Calculated properties

3C-aluminum nitride, (110) surface plane, 7.8 Å film / HSE06@PBE / computed energy gap 3.53 eV [experimental value: bulk AlN (zinc blende, F-43m): band gap = 5.34 eV (indirect)]
γ-triphosphorus pentanitride (Imm2, #44), (100) surface plane, 5.2 Å film / r²SCAN / E_vac − E_CBM 4.75 eV
WMoSi₄ (C2/m, #12), (100) surface plane, 4.1 Å film / GGA-PBEsol / mean density of states in a window of roughly ±0.2 eV centred on E_F 0.771 states/eV per atom
CsLiTeO₄ (I4̄, #82), (100) surface plane, 12.1 Å film / GGA-PBE / surface energy 0.21 J/m²
WMoTe₄ (Pmn2₁, #31) / r²SCAN / mean density of states in a window of roughly ±0.4 eV centred on E_F 0.281 states/eV per atom
TiSSe, substitutional P impurity at the S site in a sheet, 1 in 12 / PET-OMat-S (machine-learned potential) / substitution energy 1.77 eV
ilmenite sodium niobium oxide, (101̄1) surface plane, 8.9 Å film / GGA-PBEsol / ionization energy 6.44 eV
MgZn3SnSiO8 (R3m) / GGA-PBEsol / arithmetic mean of the Voigt and Reuss shear moduli 54.18 GPa / VRH Young's modulus 147.0 GPa / maximum phonon frequency at Γ (simulation cell) 755.9 1/cm / E_mix (ref. Mg₄SnSiO₈ and Zn₄SnSiO₈, both F4̄3m) -3.469 meV atom⁻¹ / Poisson's ratio (Hill) 0.356 / polycrystalline P-wave velocity 6.612 km/s
LiBiSeTe (Pmn2₁, #31), (100) surface plane, 4.4 Å film / HSE06@PBE / computed energy gap 1.81 eV
WMo₂C₃ (P6̄m2, #187), substitutional Nb impurity at the Mo site, 12.5% Nb / r²SCAN / length of lattice vector a 2.924 Å / unit-cell parameter c 8.503 Å / average bond length at the dopant site (6 nearest neighbors) 2.234 Å / atomic volume change ΔΩ/Ω_0 0.838 %
Si₂GeSn (R3m, #160) / PET-OMat-S (machine-learned potential) / formation energy from the elements 0.13 eV atom⁻¹
BN (P-6m2), sheet, 1 layer / r²SCAN / E_vac − E_CBM 0.80 eV [experimental value: BN (cubic, F-43m): electron affinity = -0.3 eV]
rock salt lanthanum antimonide, (001) surface plane, 13.1 Å film / GGA-PBE / E_vac − E_F 3.76 eV
Ta4CP3 (Pm-3m) / PET-OMat-S (machine-learned potential) / arithmetic mean of the Voigt and Reuss shear moduli 80.48 GPa / VRH Young's modulus 211.2 GPa / maximum phonon frequency at Γ (simulation cell) 389.7 1/cm
InBi (P4/nmm), (100) surface, 12.2 Å film / GGA-PBEsol / surface energy 0.52 J/m²
Fe₃Ni₂ (R3̄m, #166) / r²SCAN / mean density of states in a window of roughly ±0.2 eV centred on E_F 0.908 states/eV per atom / spin polarization near E_F -69.82 % / largest atomic spin magnetic moment 2.902 μB [experimental value: Fe0.6Ni0.4 (alloy, Fm-3m): ordered moment = 2.44 μB (polycrystal, for Fe, 298 K, disordered, neutron scattering)]
Ga₄TeSe₃ (P3m1, #156), neutral Te vacancy, 32-atom cell / PBE+D3(BJ) / average outward displacement of the defect's nearest neighbors -0.317 Å / maximum host-atom displacement 0.336 Å
bismuth(III) telluride (R3̄m, #166), freestanding sheet, 2 layers / DFT-LDA / E_vac − E_CBM 4.71 eV [experimental value: Bi2Te3 (R-3m): electron affinity = 5.2 eV]
TaV (P2₁/m, #11) / SevenNet-0 (machine-learned potential) / volume 16.1 Å³ per atom
vanadium mononitride (P6₃/mmc, #194) / GGA-PBE / mean density of states in a window of roughly ±0.2 eV centred on E_F 0.388 states/eV per atom
marcasite-type iron diselenide / GGA-PBEsol / length of lattice vector a 4.721 Å / lattice constant b 5.687 Å / unit-cell parameter c 3.545 Å [experimental value: a = 4.8, b = 5.782, c = 3.583 Å (diffraction, on the paper's own axes)]
WSnS₂Te₂ (Imm2, #44) / PET-MAD-S 1.6 (machine-learned potential) / formation energy from the elements -0.38 eV atom⁻¹
tungsten mononitride (P6₃mc, #186), (101̄0) surface plane, 5.0 Å film / GGA-PBE (remark: doubtful: it includes the strain energy of another functional's geometry) / surface energy 1.05 J/m²
LiBeIrCu (F4̄3m, #216), substitutional Zn impurity at the Cu site, 1 in 8 / PET-OMAD-S (machine-learned potential) / substitution energy -0.19 eV
rutile SnO2 (P42/mnm), (100) surface, 11.9 Å film / HSE06@PBE / computed energy gap 2.90 eV [experimental value: SnO2 (P42/mnm): band gap = 3.5 eV (n-type electrode)]
GeSiO4 (Cmmm), (100) surface, 6.1 Å film / HSE06@PBE / ionization energy 9.58 eV
Co4HfZrSi4 (Cmmm) / GGA-PBEsol / formation energy from the elements -0.86 eV atom⁻¹
CrTaO4 (I41md) / GGA-PBEsol / volume 10.7 Å³ per atom
karrooite (magnesium dititanate) / DFT-LDA / formation energy from the elements -3.41 eV atom⁻¹ [experimental value: formation enthalpy = -2509 kJ/mol (298 K, NIST-JANAF thermochemical tables)]
Zr₂NiZnAl₂ (C2/m, #12), (010) surface plane, 5.7 Å film / GGA-PBEsol / E_vac − E_F 4.15 eV
spinel magnesium gallate (Fd3̄m, #227), neutral Mg-on-Ga antisite defect, 28-atom cell, from the pure elements / MACE-MPA-0 (machine-learned potential) / ΔE_f -0.43 eV
diruthenium phosphide (Fm3̄m, #225), (111) surface plane, 9.5 Å film / GGA-PBEsol / E_vac − E_F 4.84 eV